DFT results

| Formula | Symmetry | measured | Method | Remark | Result |
|---|---|---|---|---|---|
| rock-salt BaSe | Fm-3m | volume 35.94 Å³/atom (diffraction) | LAK | - | average volume per atom 37.8 Å³/atom |
| hcp Ho | P63/mmc | shear modulus 27.85 GPa (isotropic aggregate, extrapolated to 0 K, averaged literature data), Young's modulus 67.17 GPa, Poisson's ratio 0.23 (polycrystal, 298 K), C11 76.5 GPa (hexagonal, single crystal, 298 K), C12 26.1 GPa (hcp, 300 K), C13 21 GPa (hexagonal, single crystal, 298 K) | DFT (PBEsol) | - | aggregate shear modulus 27.7 GPa; polycrystalline elastic modulus E 68.6 GPa; Poisson's ratio (polycrystalline average) 0.237; C11 76.1 GPa; C12 20.6 GPa; C13 27.3 GPa |
| Be₄Si₂O₇(OH)₂ | Cmc2₁, orthorhombic | - | vdW-DF3-opt2 | - | formation energy per atom -2.63 eV atom⁻¹ |
| CsSmCdSe₃ | Cmcm, orthorhombic | band gap 2.47 eV (single crystal, (010) face) | HSE06 hybrid DFT | 4f levels left out | computed band-gap energy 3.00 eV |
| brucite (magnesium hydroxide) | - | volume 8.15 Å³/atom (diffraction) | LAK | - | average volume per atom 8.1 Å³/atom |
| fluorite-type AuGa₂ | - | a = 6.06 Å (C1 (fluorite or antifluorite type)) | DFT-LDA | - | lattice parameter a 6.021 Å |
| scheelite-type sodium periodate | - | - | HSE06 hybrid DFT | - | computed direct band gap 4.13 eV |
| Bi₆Cu₃S₁₀I | Pnma, orthorhombic | volume 23.98 Å³/atom (296 K, diffraction) | DFT (PBEsol) | - | average volume per atom 23.1 Å³/atom |
| magnetite (iron(II,III) oxide) | - | a = 8.396 Å (spinel, coexisting with wustite, quenched from 1000 C) | DFT (PBE) | - | lattice parameter a 8.387 Å |
| delta-titanium hydride | - | formation enthalpy -144.4 kJ/mol (powder, experimental value quoted from a compilation) | revTPSS | - | formation energy per atom -0.52 eV atom⁻¹ |
| MgNb2O6 | Pbcn | a = 14.188, b = 5.7, c = 5.033 Å (diffraction, on the paper's own axes) | HSE06 hybrid DFT | - | lattice parameter a 14.198 Å; b 5.710 Å; length of lattice vector c 5.018 Å |
| BN | F-43m | formation enthalpy -266.8 kJ/mol (cubic (c-BN), 298 K, fluorine combustion calorimetry) | revPBE+D3 | - | formation energy per atom -1.24 eV atom⁻¹ |
| chromium tetraphosphide (CrP₄) | C2/c, monoclinic | a = 5.191, b = 10.76, c = 5.771 Å (on the paper's own axes) | rev-vdW-DF2 | - | lattice parameter a 5.195 Å; b 10.731 Å; length of lattice vector c 5.698 Å; lattice parameter β 110.33 ° |
| V2CAs | P63/mmc | - | rVV10 | - | formation energy per atom -0.44 eV atom⁻¹ |
| rhombohedral antimony telluride | R3̄m, rhombohedral | band gap 0.3 eV (rhombohedral) | PBE+D3 | - | computed band-gap energy 0.00 eV |
| blythite (Mn₅Si₃O₁₂) | - | - | r2SCANh | - | formation energy per atom -2.50 eV atom⁻¹ |
| EuF2 | Fm-3m | bulk modulus 64.4 GPa (fluorite, single crystal, 300 K, adiabatic, from single-crystal constants, ultrasonic pulse) | r2SCAN+D4 | - | bulk modulus K 78 GPa |
| Gd2O3 | Ia-3 | a = 10.813 Å | vdW-DF3-opt2 | - | lattice parameter a 10.787 Å |
| greenockite (cadmium sulfide) | - | formation enthalpy -161.9 kJ/mol (greenockite, 298.15 K) | rVV10 | - | formation energy per atom -0.66 eV atom⁻¹ |
| skutterudite cobalt triantimonide | - | bulk modulus 82 GPa (skutterudite, 298 K, 95% dense) | HSEsol | - | bulk modulus K 103 GPa |
| B2 TiRu | Pm-3m | volume 14.47 Å³/atom (diffraction) | rev-vdW-DF2 | - | average volume per atom 14.4 Å³/atom |
| AlB2-type ZrB2 | P6/mmm | a = 3.169, c = 3.53 Å | HSEsol | - | lattice parameter a 3.148 Å; length of lattice vector c 3.503 Å |
| Th7Rh3 | P63mc | a = 10.031, c = 6.287 Å (D102) | r2SCAN+D4 | - | lattice parameter a 9.957 Å; length of lattice vector c 6.276 Å |
| zincite (zinc oxide) | - | a = 3.24, c = 5.2 Å (wurtzite) | rVV10 | - | lattice parameter a 3.286 Å; length of lattice vector c 5.318 Å |